Pd₂AgZn (Fm3̄m), under 4 GPa by DFT (LDA) → density of states within about 0.2 eV of the Fermi level 0.193 states/eV per atom, mean Fermi velocity 9.309 10⁵ m/s
LiRb₂TeF (P4/mmm) by DFT-PBEsol → density 3.844 g/cm³, mean distance to the nearest neighbour 2.749 Å, lattice constant a 5.481 Å, lattice constant c 4.666 Å, mean distance from the Li site to its 2 nearest neighbours 2.333 Å
Hf₂Sn (Cmmm), +2% (100) biaxial strain, out-of-plane dimension fixed by DFT-PBEsol → density of states within about 0.2 eV of the Fermi level 0.704 states/eV per atom, energy relative to the unstrained cell 12.70 meV/atom, mean in-plane stress, positive in tension 4.592 GPa
HgP₂ (Pna2₁) by hybrid DFT (HSE06) → computed band gap 1.93 eV
Ni₆Ge₂Si (P6̄2m), +2% biaxial strain parallel to (0001) by PET-OMat-S (machine-learned potential) → energy relative to the unstrained cell 1.431 meV/atom, mean in-plane stress, positive in tension 1.377 GPa
Lu2AlSi2 (Immm) by hybrid DFT (HSE06) (remark: without LO-TO splitting) → top optical phonon 392 cm⁻¹
LiFeZr2O6 (R3) by DFT (r2SCAN) → net moment 0.50 μB per atom
AgCuZnGeTe₄ (I4̄) by hybrid DFT (HSE06) (remark: doubtful: it includes the strain energy of another functional's geometry) → energy of formation -0.27 eV per atom
Cs₂YLuS₄ (P3̄m1) by DFT-PBEsol → computed smallest direct gap 2.660 eV
magnesium gallium selenide (MgGa₂Se₄) (P4̄2m) by PBEsol+D3 → mean electron mass 0.15 electron masses
Al₃InSi₂O₁₀ (Pnn2), in the Al₃GaSi₂O₁₀ lattice by hybrid DFT (HSE06) → computed band gap 6.15 eV
TaAgCu₂ (P4/mmm) by DFT-PBEsol → lowest optical phonon at the zone centre (negative if imaginary) 94.50 cm⁻¹, resistivity from phonons at 300 K (in the basal plane) 19.23 μΩ cm, resistivity from phonons at 300 K (along c) 41.20 μΩ cm, electron-phonon coupling constant λ 0.677, electrons' mean free path at 300 K 4.234 nm
ZrFe4Au (F-43m) by BEEF-vdW → net moment 1.41 μB per atom
KTl₂NbSe₄ (I4̄2m) by TPSS → volume 32.1 Å³ per atom
Rb₂HgSe₂ (I4/mmm) by DFT (LDA) → computed band gap 1.46 eV
SrCuIn (C2/m) by AM05 → density of states within about 0.2 eV of the Fermi level 0.535 states/eV per atom
Sc₂AlN₃ (Cmcm) by DFT (r2SCAN) → hole mass (harmonic mean over directions) 0.400 m_e
Cd₈S₂Te₅Se (P1) by Stillinger-Weber (force field) → bulk modulus 48 GPa
V5Ni (Cmmm), at 3 GPa by PET-OMat-S (machine-learned potential) (remark: without LO-TO splitting) → top optical phonon 299 cm⁻¹
bismuth sulfobromide (BiSBr) (P6₃mc), in the BiSeBr lattice by r2SCAN50 → computed smallest direct gap 4.541 eV [lab value: BiSBr (Pnma): smallest direct gap = 1.97 eV (nanostructure, diffuse reflectance)]
h-boron nitride (P6₃/mmc), shear strain of +3.6% between the [112̄0] and [0001] directions by rVV10 (remark: doubtful: differences from other cells or methods may come from unequal k-meshes, smearings or other settings; without LO-TO splitting) → top optical phonon 1324 cm⁻¹ [lab value: unstrained BN (hexagonal, AA' stacking, P63/mmc): highest zone-centre phonon = 1366 cm⁻¹ (Raman spectroscopy)]
Cs₂NiPdCoS₄ (C2/m) by DFT-PBEsol → longitudinal speed of sound in a polycrystal 2.755 km/s, transverse speed of sound in a polycrystal 1.351 km/s, elastic Debye temperature 156.0 K
Rb₂ZnH₄ (I4/mmm) by AM05 → bulk modulus 17 GPa
GaAl6N4As3 (R3m) by SevenNet-0 (machine-learned potential) (remark: doubtful: it relaxed to a cell whose proportions differ from the given one's by over 8%) → energy of formation -0.56 eV per atom
PdTeO₃ (P2₁/m) by r2SCAN+rVV10 → computed band gap 0.77 eV
Mo₄ZnGaC₂ (P6̄m2) by PET-MAD-S 1.6 (machine-learned potential) → shear modulus (Hill average) 84.19 GPa, Young's modulus (Hill average) 216.2 GPa, elastic constant C11 266.2 GPa, elastic constant C12 102.8 GPa, elastic constant C13 130.8 GPa, elastic constant C33 240.9 GPa
Mg₆Ga₃Si₂Ge (C2), -0.8% biaxial strain parallel to (001) by DFT (r2SCAN) → lattice constant a 8.826 Å, lattice constant b 9.481 Å, lattice constant c 5.708 Å, density 3.502 g/cm³, mean distance to the nearest neighbour 2.576 Å, shortest distance from Mg to its first shell of neighbours 2.675 Å
Nb2MoO8 (P1) by DFT-PBEsol → static permittivity 25.9
B₂Al₂N₃As (Cmm2) by MS1 → density of states within about 0.2 eV of the Fermi level 0.085 states/eV per atom
L12 Ni₃Sn (Pm3̄m), -1.5% biaxial strain parallel to (001) by DFT-PBEsol → density of states within about 0.2 eV of the Fermi level 0.659 states/eV per atom, mean Fermi velocity 1.548 10⁵ m/s, energy relative to the unstrained cell 4.904 meV/atom, mean in-plane stress, positive in tension -4.446 GPa
HfTi2C (Cmmm) by LAK (remark: doubtful: it includes the strain energy of another functional's geometry) → energy of formation -0.48 eV per atom
InAl3N3P (Amm2) by HISS → volume 13.6 Å³ per atom